Relaxed structures from a DFT study of Ru on Bi's site in SrBi2Ta2O9 (Cmc21)

They can include metastable forms and reference structures, such as a clean host or a free molecule. Learned potentials proposed many of the starting structures, and made any amorphous part.

A periodic cell (Bi15O72RuSr8Ta16, charge +5), relaxed in HSE06 with forces of up to 0.16 eV/Å left:
112
Lattice="0 0 -11.1166 0 11.1055 -5.5583 12.5713 -2.7764 0" pbc="T T T"
Bi 7.677 9.314 -16.569
O 10.571 8.39 -15.487
O 1.681 8.347 -15.431
O 6.265 8.501 -15.208
O 8.659 4.563 -14.102
O 3.933 7.361 -14.142
Ta 10.506 4.163 -13.979
O 0.021 6.69 -14.039
Sr 12.559 6.947 -14.031
Ta 2.061 6.963 -13.995
Bi 5.094 4.076 -13.609
Bi 7.556 6.759 -13.47
Bi 4.963 9.446 -13.369
O 1.7 2.749 -12.664
O 10.453 2.702 -12.718
O 2.213 5.482 -12.721
O 1.698 8.315 -12.653
O 10.406 8.271 -12.733
O 10.893 5.517 -12.648
O 6.367 5.33 -12.367
O 6.248 8.129 -12.313
O 5.956 2.563 -12.101
O 3.952 9.306 -11.355
O 8.639 0.942 -11.326
O 0.032 4.463 -11.34
O 8.654 6.419 -11.315
O 12.567 7.221 -11.347
Sr 12.544 -1.447 -11.25
Ta 10.426 1.348 -11.222
O 3.897 3.511 -11.165
Ta 1.9 4.184 -11.241
Sr 12.564 4.206 -11.221
Ta 10.552 6.962 -11.244
Ta 2.102 9.727 -11.239
O 4.936 0.58 -10.782
Bi 7.722 4.524 -10.73
Ru 4.988 2.215 -10.58
Bi 4.992 7.089 -10.62
O 10.48 2.821 -9.961
O 2.132 5.591 -9.953
O 2.091 0.028 -9.95
O 10.931 0.027 -9.867
O 1.578 2.81 -9.899
O 10.914 5.61 -9.88
O 1.712 8.374 -9.89
O 10.422 8.39 -9.943
O 6.259 2.816 -9.572
O 6.335 5.635 -9.573
O 6.272 8.404 -9.524
O 3.883 2.058 -9.05
O 8.663 4.567 -8.675
O 8.593 -1.036 -8.631
Ta 10.385 -1.352 -8.474
Ta 1.988 1.393 -8.49
O 12.561 3.933 -8.547
Ta 10.532 4.17 -8.472
O 3.942 7.324 -8.537
O 0.089 1.147 -8.438
Sr 12.554 1.404 -8.419
Ta 2.085 6.962 -8.45
Sr 0.016 9.728 -8.439
Bi 7.575 6.679 -7.964
Bi 4.979 9.477 -7.859
Bi 7.656 1.191 -7.669
Bi 5.035 4.05 -7.613
O 2.255 -0.032 -7.195
O 10.464 2.727 -7.183
O 2.095 5.506 -7.17
O 10.482 8.304 -7.153
O 10.842 -0.037 -7.108
O 1.849 2.75 -7.105
O 10.806 5.524 -7.087
O 1.662 8.284 -7.113
O 6.325 -0.183 -6.786
O 6.307 8.13 -6.774
O 6.319 2.633 -6.686
O 6.359 5.429 -6.726
O 8.638 1.06 -5.807
O 0.008 4.375 -5.795
O 3.89 9.165 -5.837
O 0.009 9.921 -5.771
Sr 0.019 1.415 -5.686
Ta 10.541 1.389 -5.669
O 3.99 3.926 -5.723
Ta 2.084 4.171 -5.663
O 8.611 6.747 -5.693
Sr 0.003 6.944 -5.668
Ta 10.505 6.912 -5.657
Ta 2.071 9.693 -5.678
Bi 7.514 -1.3 -5.096
Bi 4.905 7.144 -5.096
Bi 5.045 1.49 -4.995
Bi 7.595 4.347 -5.007
O 2.094 0.061 -4.402
O 10.518 2.824 -4.385
O 2.076 5.609 -4.377
O 10.878 0.041 -4.33
O 1.713 2.817 -4.332
O 10.873 5.569 -4.315
O 6.317 0.082 -3.969
O 6.274 2.932 -3.885
O 6.231 5.624 -3.897
O 12.561 -1.614 -2.99
O 8.662 -0.909 -2.951
O 3.936 1.759 -3.041
Ta 10.546 -1.377 -2.888
Ta 2.099 1.4 -2.889
Sr 12.568 1.397 -2.917
Bi 7.629 0.959 -2.255
O 2.104 -0.067 -1.623
O 10.915 -0.015 -1.528
O 6.462 -0.392 -1.157

A periodic cell (Bi15O72RuSr8Ta16, charge +4, net moment 1 μB), relaxed in HSE06 with forces of up to 0.18 eV/Å left:
112
Lattice="0 0 -11.1166 0 11.1055 -5.5583 12.5713 -2.7764 0" pbc="T T T"
Bi 7.682 9.307 -16.578
O 10.572 8.391 -15.491
O 1.677 8.348 -15.43
O 6.267 8.511 -15.213
O 8.663 4.563 -14.088
O 3.932 7.365 -14.141
Ta 10.505 4.169 -13.98
O 0.024 6.687 -14.04
Ta 2.066 6.96 -13.993
Sr 12.57 6.964 -14.025
Bi 5.071 4.029 -13.561
Bi 7.552 6.75 -13.472
Bi 4.965 9.453 -13.367
O 10.46 2.708 -12.716
O 1.711 2.75 -12.657
O 2.212 5.485 -12.716
O 1.699 8.314 -12.652
O 10.425 8.275 -12.731
O 10.901 5.521 -12.646
O 6.365 5.344 -12.359
O 6.245 8.134 -12.318
O 5.981 2.572 -12.134
O 3.951 9.312 -11.362
O 8.643 0.957 -11.325
O 0.033 4.465 -11.344
O 8.66 6.44 -11.32
O 0.003 9.992 -11.339
Sr 12.55 -1.442 -11.238
Ta 10.433 1.355 -11.223
Ta 1.91 4.182 -11.229
Sr 12.568 4.207 -11.219
Ta 10.54 6.963 -11.245
Ta 2.099 9.729 -11.241
O 3.904 3.557 -11.14
O 4.771 0.577 -10.886
Bi 7.73 4.494 -10.755
Ru 4.938 2.18 -10.598
Bi 5.021 7.074 -10.632
O 10.482 2.827 -9.958
O 2.087 0.023 -9.945
O 10.932 0.036 -9.868
O 1.569 2.815 -9.895
O 2.126 5.596 -9.948
O 10.91 5.611 -9.878
O 1.717 8.375 -9.885
O 10.433 8.393 -9.942
O 6.246 2.737 -9.575
O 6.352 5.622 -9.583
O 6.279 8.404 -9.527
O 3.891 2.003 -8.957
O 8.611 -1.036 -8.634
O 8.665 4.565 -8.634
Ta 10.403 -1.35 -8.474
Ta 2.023 1.405 -8.49
O 12.568 3.933 -8.549
Ta 10.528 4.173 -8.469
O 3.945 7.315 -8.535
O 0.085 1.154 -8.449
Sr 12.559 1.402 -8.414
Ta 2.086 6.964 -8.449
Sr 0.016 9.733 -8.443
Bi 7.592 6.644 -7.966
Bi 4.989 9.461 -7.859
Bi 7.645 1.209 -7.679
Bi 5.023 4.044 -7.662
O 2.241 -0.031 -7.187
O 10.475 2.729 -7.179
O 2.093 5.508 -7.165
O 10.487 8.306 -7.154
O 10.845 -0.032 -7.103
O 1.821 2.754 -7.098
O 10.827 5.527 -7.085
O 1.658 8.286 -7.112
O 6.322 -0.169 -6.795
O 6.312 8.115 -6.77
O 6.322 2.65 -6.694
O 6.365 5.418 -6.728
O 8.639 1.071 -5.811
O 0.004 4.383 -5.784
O 3.886 9.153 -5.843
O 0.011 9.926 -5.771
Sr 0.02 1.41 -5.695
Ta 10.541 1.394 -5.667
O 3.982 3.902 -5.741
Ta 2.092 4.168 -5.664
O 8.624 6.747 -5.707
Sr 0.007 6.941 -5.666
Ta 10.515 6.914 -5.659
Ta 2.076 9.691 -5.676
Bi 7.52 -1.275 -5.075
Bi 4.927 7.122 -5.089
Bi 5.04 1.504 -5.008
Bi 7.572 4.345 -5.02
O 2.096 0.059 -4.399
O 10.514 2.828 -4.381
O 2.082 5.609 -4.376
O 10.879 0.043 -4.328
O 1.709 2.818 -4.328
O 10.879 5.573 -4.312
O 6.304 0.091 -3.967
O 6.263 2.935 -3.899
O 6.257 5.649 -3.912
O 12.567 -1.609 -2.988
O 8.664 -0.91 -2.961
O 3.93 1.756 -3.047
Ta 10.534 -1.371 -2.888
Ta 2.091 1.397 -2.888
Sr 0.002 4.174 -2.914
Bi 7.579 1.005 -2.213
O 2.099 -0.067 -1.62
O 10.916 -0.014 -1.526
O 6.468 -0.411 -1.155

A periodic cell (Bi15O72RuSr8Ta16, charge +3), relaxed in HSE06 with forces of up to 0.24 eV/Å left:
112
Lattice="0 0 -11.1166 0 11.1055 -5.5583 12.5713 -2.7764 0" pbc="T T T"
Bi 7.696 9.3 -16.565
O 10.567 8.391 -15.492
O 1.671 8.346 -15.425
O 6.264 8.527 -15.214
O 8.661 4.557 -14.062
O 3.929 7.363 -14.141
Ta 10.5 4.171 -13.976
O 0.024 6.682 -14.043
Ta 2.067 6.957 -13.992
Sr 0.004 9.752 -14.013
Bi 5.019 3.993 -13.511
Bi 7.553 6.727 -13.451
Bi 4.968 9.457 -13.358
O 1.709 2.749 -12.651
O 10.473 2.708 -12.714
O 2.202 5.488 -12.708
O 10.436 8.271 -12.725
O 10.909 5.52 -12.639
O 1.698 8.309 -12.648
O 6.348 5.346 -12.338
O 6.237 8.129 -12.317
O 6.023 2.586 -12.156
O 3.944 9.311 -11.362
O 8.646 0.988 -11.314
O 0.036 4.455 -11.337
O 8.662 6.45 -11.316
O 0.011 9.985 -11.327
Sr 12.557 -1.438 -11.22
Ta 10.45 1.359 -11.219
O 3.914 3.615 -11.177
Ta 1.941 4.177 -11.216
Sr 0 6.974 -11.212
Ta 10.519 6.953 -11.239
Ta 2.088 9.728 -11.235
O 4.639 0.604 -10.934
Bi 7.681 4.431 -10.743
Ru 4.908 2.162 -10.603
Bi 5.032 7.077 -10.637
O 10.493 2.828 -9.953
O 2.075 0.016 -9.925
O 10.93 0.04 -9.864
O 1.576 2.81 -9.891
O 2.116 5.598 -9.936
O 10.909 5.607 -9.868
O 1.715 8.37 -9.875
O 10.447 8.389 -9.939
O 6.22 2.805 -9.564
O 6.349 5.625 -9.575
O 6.28 8.408 -9.521
O 3.89 1.988 -8.853
O 8.625 -1.036 -8.641
O 8.661 4.545 -8.612
Ta 10.423 -1.353 -8.465
O 0.066 1.16 -8.454
Ta 2.054 1.414 -8.48
O 12.567 3.93 -8.536
Ta 10.523 4.171 -8.463
O 3.941 7.317 -8.524
Sr 12.563 1.396 -8.41
Ta 2.087 6.966 -8.439
Sr 0.011 9.733 -8.441
Bi 7.601 6.628 -7.957
Bi 5.007 9.461 -7.847
Bi 7.633 1.216 -7.687
Bi 5.026 4.013 -7.715
O 2.219 -0.029 -7.17
O 10.476 2.725 -7.175
O 2.089 5.506 -7.155
O 10.498 8.302 -7.154
O 10.844 -0.032 -7.092
O 1.78 2.755 -7.087
O 10.828 5.524 -7.079
O 1.652 8.287 -7.102
O 6.314 -0.159 -6.803
O 6.318 8.105 -6.762
O 6.327 2.654 -6.682
O 6.375 5.399 -6.732
O 8.637 1.074 -5.817
O 12.564 1.616 -5.769
O 3.968 3.862 -5.751
O 3.88 9.154 -5.837
O 0.008 9.927 -5.764
Sr 0.014 1.401 -5.695
Ta 10.541 1.396 -5.66
Ta 2.099 4.161 -5.66
O 8.629 6.761 -5.717
Sr 0.006 6.938 -5.66
Ta 10.52 6.917 -5.655
Ta 2.077 9.691 -5.667
Bi 4.949 7.106 -5.08
Bi 7.528 -1.252 -5.037
Bi 5.033 1.517 -5.01
Bi 7.543 4.334 -5.025
O 2.104 0.053 -4.385
O 10.5 2.833 -4.376
O 2.087 5.604 -4.371
O 10.875 0.043 -4.32
O 1.7 2.815 -4.321
O 10.876 5.575 -4.303
O 6.292 0.1 -3.952
O 6.248 2.939 -3.901
O 6.281 5.677 -3.926
O 8.662 -0.943 -2.974
O 0.001 1.166 -2.987
O 3.924 1.764 -3.035
Ta 10.521 -1.372 -2.885
Ta 2.079 1.396 -2.881
Sr 0.004 4.172 -2.901
Bi 7.529 1.07 -2.154
O 2.091 -0.066 -1.608
O 10.91 -0.021 -1.52
O 6.483 -0.419 -1.137

A periodic cell (Bi15O72RuSr8Ta16, charge +2, net moment 3 μB), relaxed in HSE06 with forces of up to 0.19 eV/Å left:
112
Lattice="0 0 -11.1166 0 11.1055 -5.5583 12.5713 -2.7764 0" pbc="T T T"
O 10.513 8.367 -15.49
O 1.684 8.324 -15.439
O 6.182 8.58 -15.12
O 8.67 4.542 -14.13
O 3.912 7.366 -14.112
Ta 10.51 4.167 -14.013
O 0.029 6.662 -14.047
Ta 2.08 6.926 -13.989
Sr 0.009 9.72 -14.029
Bi 7.491 6.77 -13.487
Bi 4.997 3.86 -13.362
Bi 4.915 9.499 -13.43
O 1.698 2.72 -12.661
O 10.504 2.702 -12.729
O 2.237 5.437 -12.717
O 10.896 5.508 -12.658
O 10.433 8.276 -12.734
O 1.681 8.269 -12.641
O 6.343 5.343 -12.351
O 6.22 8.174 -12.34
O 6.067 2.422 -12.113
O 8.669 0.97 -11.389
O 0.005 9.98 -11.35
O 0.066 4.401 -11.326
O 8.666 6.499 -11.313
Ta 10.533 6.943 -11.256
O 3.925 9.302 -11.332
Sr 12.557 -1.441 -11.244
Ta 10.477 1.358 -11.249
Ta 2.039 4.108 -11.217
Sr 12.566 4.14 -11.23
Ta 2.084 9.7 -11.243
O 3.915 3.43 -11.144
Bi 7.385 -1.103 -10.77
Bi 7.704 4.552 -10.696
Bi 5.014 7.12 -10.655
Ru 5.146 2.002 -10.436
O 2 -0.004 -9.96
O 10.495 2.803 -9.96
O 2.155 5.56 -9.956
O 10.919 0.008 -9.886
O 1.595 2.784 -9.867
O 10.917 5.583 -9.896
O 1.694 8.349 -9.883
O 10.468 8.371 -9.947
O 6.125 0.466 -9.846
O 6.383 5.763 -9.559
O 6.252 8.497 -9.565
O 6.225 3.063 -9.501
O 3.93 1.729 -8.974
O 8.631 -0.934 -8.554
O 8.686 4.577 -8.602
O 0.021 6.674 -8.568
O 3.933 7.284 -8.568
Ta 10.427 -1.358 -8.474
O 0.061 1.133 -8.46
Ta 2.039 1.369 -8.502
Ta 10.52 4.175 -8.468
Ta 2.08 6.936 -8.466
Sr 0.001 4.16 -8.445
Sr 0.006 9.718 -8.45
Bi 7.556 6.806 -7.868
Bi 4.956 9.501 -7.933
Bi 7.531 1.238 -7.816
Bi 4.98 4.122 -7.698
O 2.207 -0.082 -7.204
O 10.508 2.721 -7.184
O 2.108 5.476 -7.18
O 10.435 8.276 -7.168
O 10.896 -0.047 -7.108
O 1.852 2.71 -7.107
O 10.892 5.504 -7.102
O 1.681 8.258 -7.104
O 6.289 -0.153 -6.84
O 6.239 8.199 -6.77
O 6.225 2.663 -6.734
O 6.306 5.465 -6.749
O 8.648 1.05 -5.885
O 0.025 4.368 -5.797
O 8.661 6.512 -5.758
O 12.552 7.145 -5.792
O 3.903 9.31 -5.815
Sr 0.015 1.393 -5.695
Ta 10.509 1.373 -5.699
O 3.965 3.892 -5.728
Ta 2.077 4.155 -5.664
Sr 0.005 6.915 -5.672
Ta 10.503 6.917 -5.676
Ta 2.067 9.672 -5.682
Bi 7.507 -1.219 -5.177
Bi 5 1.596 -5.059
Bi 4.975 7.192 -5.11
Bi 7.557 4.405 -5.038
O 2.083 0.043 -4.408
O 10.512 2.808 -4.397
O 2.078 5.589 -4.376
O 10.884 0.029 -4.343
O 1.702 2.795 -4.331
O 10.911 5.56 -4.316
O 6.332 0.176 -4.077
O 6.296 5.756 -3.979
O 6.23 2.935 -3.865
O 12.562 -1.633 -2.987
O 8.666 -0.917 -3.037
O 3.912 1.742 -3.016
Ta 10.495 -1.377 -2.907
Ta 2.067 1.371 -2.894
Sr 0.004 4.151 -2.898
Bi 7.544 1.121 -2.376
O 2.073 -0.089 -1.633
O 10.918 -0.043 -1.543
O 6.335 -0.259 -1.385

A periodic cell (Bi15O72RuSr8Ta16, charge +1, net moment 2 μB), relaxed in HSE06 with forces of up to 0.11 eV/Å left:
112
Lattice="0 0 -11.1166 0 11.1055 -5.5583 12.5713 -2.7764 0" pbc="T T T"
O 10.505 8.363 -15.498
O 1.684 8.325 -15.436
O 6.185 8.593 -15.131
O 8.669 4.543 -14.118
O 3.915 7.369 -14.12
Ta 10.505 4.171 -14.017
O 0.034 6.657 -14.048
Ta 2.086 6.92 -13.992
Sr 0.014 9.729 -14.024
Bi 7.5 6.768 -13.456
Bi 5.003 3.863 -13.365
Bi 4.923 9.512 -13.424
O 1.687 2.715 -12.659
O 10.509 2.706 -12.728
O 2.246 5.434 -12.717
O 10.9 5.509 -12.656
O 10.445 8.276 -12.737
O 1.685 8.262 -12.641
O 6.326 5.363 -12.333
O 6.218 8.182 -12.345
O 6.172 2.522 -12.141
O 8.667 0.998 -11.379
Ta 10.486 1.357 -11.252
O 0.072 4.403 -11.331
O 8.657 6.54 -11.34
Ta 10.502 6.937 -11.256
O 3.922 9.303 -11.338
O 0.013 9.97 -11.346
Sr 12.56 -1.443 -11.234
O 3.916 3.393 -11.168
Ta 2.053 4.102 -11.219
Sr 12.567 4.142 -11.23
Ta 2.072 9.7 -11.243
Bi 7.404 -1.084 -10.744
Bi 7.63 4.448 -10.687
Bi 5.023 7.134 -10.662
Ru 5.122 1.953 -10.467
O 2.015 0.003 -9.96
O 10.504 2.801 -9.959
O 2.167 5.553 -9.955
O 10.923 0.016 -9.892
O 1.6 2.783 -9.863
O 10.905 5.578 -9.894
O 1.695 8.345 -9.881
O 10.486 8.367 -9.948
O 6.137 0.462 -9.802
O 6.366 5.754 -9.554
O 6.256 8.495 -9.562
O 6.238 3.087 -9.493
O 3.924 1.743 -8.871
O 8.645 -0.934 -8.588
O 8.676 4.544 -8.583
O 0.023 6.67 -8.571
O 3.93 7.29 -8.571
Ta 10.453 -1.365 -8.476
O 0.034 1.132 -8.482
Ta 2.081 1.381 -8.494
Ta 10.507 4.172 -8.47
Ta 2.081 6.932 -8.464
Sr 0 9.716 -8.454
Sr 0.003 4.156 -8.439
Bi 7.507 1.257 -7.85
Bi 7.546 6.805 -7.894
Bi 4.983 9.515 -7.93
Bi 5.006 4.094 -7.795
O 2.184 -0.083 -7.199
O 10.507 2.716 -7.182
O 2.102 5.473 -7.175
O 10.448 8.266 -7.169
O 10.89 -0.044 -7.104
O 1.797 2.71 -7.098
O 10.897 5.498 -7.103
O 1.681 8.256 -7.102
O 6.293 -0.142 -6.845
O 6.321 5.445 -6.774
O 6.244 8.195 -6.782
O 6.225 2.667 -6.739
O 8.644 1.043 -5.866
O 0.013 4.372 -5.78
O 8.662 6.508 -5.761
O 12.557 7.145 -5.789
O 3.906 9.312 -5.813
Sr 0.007 1.383 -5.699
Ta 10.5 1.372 -5.695
O 3.951 3.839 -5.732
Ta 2.089 4.145 -5.668
Sr 0.009 6.909 -5.673
Ta 10.498 6.914 -5.681
Ta 2.068 9.673 -5.679
Bi 7.518 -1.189 -5.154
Bi 4.997 1.615 -5.078
Bi 7.538 4.412 -5.062
Bi 4.993 7.192 -5.113
O 2.094 0.039 -4.403
O 10.504 2.812 -4.392
O 2.086 5.587 -4.378
O 10.881 0.025 -4.336
O 1.691 2.79 -4.325
O 10.917 5.559 -4.315
O 6.317 0.18 -4.059
O 6.301 5.757 -3.985
O 6.229 2.936 -3.884
O 12.568 -1.642 -2.987
O 8.66 -0.964 -3.041
O 3.911 1.748 -3.006
Ta 10.482 -1.382 -2.909
Ta 2.062 1.371 -2.895
Sr 0.003 4.149 -2.905
Bi 7.494 1.195 -2.342
O 2.08 -0.091 -1.629
O 10.915 -0.046 -1.542
O 6.315 -0.22 -1.351

A periodic cell (Bi15O72RuSr8Ta16, net moment 1 μB), relaxed in HSE06 with forces of up to 0.11 eV/Å left:
112
Lattice="0 0 -11.1166 0 11.1055 -5.5583 12.5713 -2.7764 0" pbc="T T T"
O 10.505 8.37 -15.507
O 1.67 8.327 -15.436
O 6.189 8.578 -15.13
O 8.664 4.534 -14.128
O 3.908 7.362 -14.127
Ta 10.502 4.172 -14.017
O 0.027 6.668 -14.044
Ta 2.083 6.927 -13.996
Sr 0.011 9.735 -14.017
Bi 7.5 6.757 -13.451
Bi 4.995 3.865 -13.358
Bi 4.952 9.537 -13.443
O 1.683 2.72 -12.651
O 10.494 2.706 -12.735
O 2.214 5.445 -12.713
O 10.897 5.507 -12.651
O 10.444 8.263 -12.744
O 1.685 8.269 -12.639
O 6.216 8.183 -12.361
O 6.316 5.37 -12.327
O 6.181 2.541 -12.156
O 8.674 1 -11.385
O 0.037 4.405 -11.332
O 8.656 6.547 -11.331
O 3.92 9.315 -11.339
O 0.013 9.973 -11.345
Sr 12.561 -1.433 -11.226
Ta 10.505 1.365 -11.247
O 3.909 3.507 -11.172
Ta 2.08 4.108 -11.217
Sr -0.001 6.917 -11.226
Ta 10.493 6.932 -11.248
Ta 2.074 9.703 -11.241
Bi 7.436 -1.077 -10.714
Bi 7.593 4.401 -10.655
Bi 5.034 7.159 -10.673
Ru 5.112 1.925 -10.486
O 1.99 -0.001 -9.954
O 10.487 2.811 -9.958
O 10.492 8.376 -9.956
O 10.912 0.022 -9.88
O 1.602 2.792 -9.863
O 2.125 5.57 -9.949
O 10.907 5.581 -9.884
O 1.685 8.351 -9.877
O 6.241 0.428 -9.707
O 6.26 8.504 -9.562
O 6.337 5.741 -9.547
O 6.326 3.034 -9.412
O 3.916 1.696 -8.872
O 8.645 -0.964 -8.592
O 8.676 4.561 -8.579
O 0.007 6.669 -8.554
O 3.92 7.298 -8.572
Ta 10.455 -1.37 -8.468
O 0.02 1.141 -8.478
Ta 2.09 1.381 -8.495
Ta 10.505 4.167 -8.459
Ta 2.081 6.934 -8.463
Sr 12.569 6.941 -8.452
Sr 0.002 4.152 -8.428
Bi 7.456 1.292 -7.976
Bi 5.042 4.082 -7.873
Bi 7.549 6.805 -7.898
Bi 5.008 9.527 -7.941
O 2.171 -0.077 -7.192
O 10.479 2.706 -7.176
O 2.103 5.485 -7.169
O 10.442 8.261 -7.182
O 10.87 -0.049 -7.089
O 1.798 2.712 -7.1
O 10.895 5.492 -7.094
O 1.67 8.262 -7.099
O 6.29 -0.115 -6.859
O 6.326 5.429 -6.795
O 6.232 8.179 -6.793
O 6.213 2.66 -6.748
O 0.024 4.37 -5.788
O 8.659 6.517 -5.782
O 12.549 7.153 -5.801
O 3.901 9.312 -5.799
O 8.653 1.005 -5.728
Sr 0.013 1.386 -5.697
Ta 10.479 1.366 -5.682
O 3.947 3.832 -5.736
Ta 2.096 4.146 -5.67
Sr 0.004 6.899 -5.668
Ta 10.497 6.92 -5.683
Ta 2.068 9.675 -5.683
Bi 7.541 -1.118 -5.167
Bi 4.998 1.629 -5.099
Bi 7.525 4.398 -5.079
Bi 4.998 7.189 -5.118
O 2.097 0.042 -4.396
O 10.526 2.825 -4.393
O 2.083 5.587 -4.372
O 10.924 0.026 -4.32
O 1.692 2.79 -4.319
O 10.911 5.572 -4.311
O 6.3 0.186 -4.046
O 6.311 5.759 -4
O 6.225 2.945 -3.906
O 8.671 -0.954 -3.062
O 0.003 1.124 -2.973
O 3.911 1.758 -2.993
Ta 10.491 -1.375 -2.911
Ta 2.067 1.376 -2.891
Sr 0.009 4.16 -2.898
Bi 7.493 1.21 -2.325
O 2.09 -0.086 -1.621
O 10.913 -0.054 -1.536
O 6.328 -0.218 -1.331

A periodic cell (Bi15O72RuSr8Ta16, charge -1), relaxed in HSE06 with forces of up to 0.28 eV/Å left:
112
Lattice="0 0 -11.1166 0 11.1055 -5.5583 12.5713 -2.7764 0" pbc="T T T"
O 10.487 8.367 -15.514
O 1.665 8.334 -15.433
O 6.2 8.549 -15.136
O 8.663 4.529 -14.137
O 0.019 6.669 -14.052
O 3.905 7.343 -14.142
Ta 10.497 4.17 -14.02
Ta 2.085 6.93 -14.006
Sr 0.012 9.737 -14.009
Bi 7.499 6.764 -13.461
Bi 5 9.586 -13.501
Bi 4.989 3.871 -13.372
O 10.482 2.704 -12.739
O 2.18 5.452 -12.719
O 10.45 8.251 -12.743
O 1.683 2.719 -12.645
O 10.892 5.499 -12.648
O 1.689 8.264 -12.638
O 6.218 8.195 -12.382
O 6.308 5.391 -12.341
O 6.203 2.573 -12.214
O 8.663 1.015 -11.361
O 0.012 4.4 -11.326
O 8.657 6.562 -11.333
O 3.919 9.322 -11.336
O 0.009 9.961 -11.339
Sr 12.563 -1.426 -11.216
Ta 10.506 1.369 -11.243
O 3.908 3.588 -11.21
Ta 2.094 4.115 -11.223
Sr 0.002 6.914 -11.226
Ta 10.495 6.925 -11.245
Ta 2.081 9.702 -11.245
Bi 7.462 -1.068 -10.698
Bi 7.579 4.39 -10.671
Bi 5.033 7.178 -10.704
Ru 5.096 1.966 -10.462
O 10.478 2.817 -9.957
O 10.513 8.371 -9.958
O 2.001 0.005 -9.948
O 10.892 0.025 -9.876
O 1.616 2.795 -9.861
O 2.105 5.578 -9.95
O 10.908 5.577 -9.881
O 1.676 8.351 -9.875
O 6.249 0.323 -9.631
O 6.314 5.722 -9.567
O 6.258 8.5 -9.572
O 6.411 3.013 -9.389
O 3.913 1.689 -8.747
O 8.65 -0.989 -8.577
O 8.684 4.578 -8.59
O 0 6.663 -8.551
O 3.911 7.299 -8.583
O 12.557 -1.637 -8.497
Ta 10.469 -1.383 -8.46
Ta 2.113 1.387 -8.487
Ta 10.506 4.165 -8.455
Ta 2.08 6.937 -8.464
Sr -0.001 9.719 -8.452
Sr 0 4.145 -8.426
Bi 7.455 1.273 -8.022
Bi 5.072 4.033 -7.932
Bi 7.537 6.785 -7.919
Bi 5.024 9.536 -7.94
O 2.13 -0.08 -7.18
O 10.466 2.703 -7.173
O 2.095 5.485 -7.171
O 10.457 8.251 -7.187
O 10.865 -0.053 -7.079
O 1.756 2.711 -7.091
O 10.905 5.487 -7.09
O 1.665 8.264 -7.096
O 6.288 -0.113 -6.837
O 6.224 2.638 -6.756
O 6.329 5.406 -6.814
O 6.221 8.156 -6.807
O 3.933 3.815 -5.751
O 0.016 4.379 -5.78
O 8.666 6.514 -5.806
O 12.554 7.162 -5.792
O 3.896 9.296 -5.796
O 8.663 0.989 -5.675
Sr 0.015 1.377 -5.693
Ta 10.478 1.361 -5.676
Ta 2.096 4.14 -5.676
Sr 0.006 6.897 -5.664
Ta 10.498 6.921 -5.686
Ta 2.071 9.682 -5.681
Bi 7.552 -1.106 -5.164
Bi 5.011 1.618 -5.132
Bi 7.524 4.378 -5.112
Bi 4.999 7.175 -5.132
O 2.094 0.04 -4.392
O 10.526 2.827 -4.393
O 2.079 5.588 -4.379
O 10.934 0.024 -4.31
O 1.689 2.792 -4.314
O 10.907 5.576 -4.31
O 6.295 0.18 -4.04
O 6.326 5.753 -4.025
O 6.225 2.945 -3.945
O 8.677 -1.009 -3.079
O 0.013 1.123 -2.965
O 3.911 1.763 -3.001
Ta 10.493 -1.38 -2.912
Ta 2.073 1.379 -2.892
Sr 0.01 4.16 -2.893
Bi 7.478 1.243 -2.304
O 2.096 -0.085 -1.619
O 10.894 -0.06 -1.53
O 6.348 -0.229 -1.328
